CaSr5O6 (111) surface (#12), outermost layer Sr2O2, subsurface SrCaO2, from the bulk band edges; HSE06; IP 4.59 eV
HfCs2F6 (01-11) surface (#164), outermost layer 2 F, subsurface F, from the bulk band edges; r²SCAN; IP 9.10 eV
beta-SnSe (111) surface (#63), outermost layer SnSe, subsurface SnSe, from the bulk band edges; HSE06; IP 4.63 eV [experiment: SnSe (orthorhombic (GeS-type, Pnma)): ionisation energy = 4.92 eV ((100) face, XPS secondary cut-off)]
NaHoGeO4 (Pnma), (010) surface, ending in half a plane of Na over O, from the bulk band edges; r²SCAN (remark: 4f levels left out); IP 6.52 eV
ReO3-type ScF3 (100) surface, outermost layer half a plane of F, subsurface ScF2, from the bulk band edges; HSE06; IP 12.20 eV
ZnGa2O4 (Imma), (001) surface, ending in half a plane of Ga2O4 over Ga, from the bulk band edges; r²SCAN; IP 8.48 eV
CoMnO3 (R-3), (10-14) surface, ending in O over 2 O, from the bulk band edges; r2SCAN+U; IP 6.77 eV
Ca2RhNbO6 (P21/c), (010) surface, ending in half a plane of O over half a plane of O, Ca, O, RhNb, O, Ca, 2 O, 2 O and Ca, from the bulk band edges; r²SCAN; IP 6.19 eV
YB3O6 (011) surface (#72), outermost layer O, subsurface O and B, from the bulk band edges; HSE06; IP 8.90 eV
wurtzite GaAs (P63mc), (11-20) surface, ending in GaAs over GaAs, from the bulk band edges; r²SCAN; IP 4.97 eV [experiment: GaAs (F-43m): ionisation energy = 5.56 eV]
BaSrTeSe (R3m), (10-11) surface, ending in half a plane of Ba over Te, from the bulk band edges; r2SCAN+rVV10; IP 4.10 eV
Ni3Ca2O8 (100) surface (#12), outermost layer Ca, subsurface 4 O, from the bulk band edges; HSE06; IP 3.89 eV
wurtzite GaSb (11-20) surface, outermost layer GaSb, subsurface GaSb, from the bulk band edges; r2SCAN+rVV10; IP 4.47 eV [experiment: GaSb (F-43m): ionisation energy = 4.8 eV (photoemission threshold)]
La6ZnGe2S14 (P3), (11-20) surface, ending in La over La and S, from the bulk band edges; r²SCAN; IP 4.47 eV
cryolite-type VNa3F6 (10-1) surface, outermost layer F, subsurface F, from the bulk band edges; HSE06; IP 6.80 eV
Sr5Ge2N6 (11-1) surface (#15), outermost layer Sr, subsurface N, from the bulk band edges; HSE06; IP 2.85 eV
Sr3EuRhO6 (R-3c), (10-11) surface, ending in O over SrEu, from the bulk band edges; r²SCAN; IP 2.67 eV
IrPdSr3O6 (110) surface (#15), outermost layer Pd, subsurface O, from the bulk band edges; HSE06; IP 4.42 eV
BiGaF6 (R-3), (01-12) surface, ending in F over 2 F, from the bulk band edges; r²SCAN; IP 8.70 eV
MnSiN2 (100) surface (#33), outermost layer N, subsurface MnSi, from the bulk band edges; r²SCAN; IP 4.72 eV
Be2PN3 (Cmc21), (010) surface, ending in Be2PN3 over Be2PN3, from the bulk band edges; r²SCAN; IP 6.81 eV
beta-Gd2B4O9 (010) surface, outermost layer O, subsurface Gd, from the bulk band edges; HSE06; IP 7.02 eV
SnPb7Te8 (311) surface (#225), outermost layer half a plane of Pb, subsurface 4 Te, from the bulk band edges; HSE06; IP 4.30 eV
GaAg2BSe4 (101) surface (#82), outermost layer Se, subsurface Ga, from the bulk band edges; HSE06; IP 5.98 eV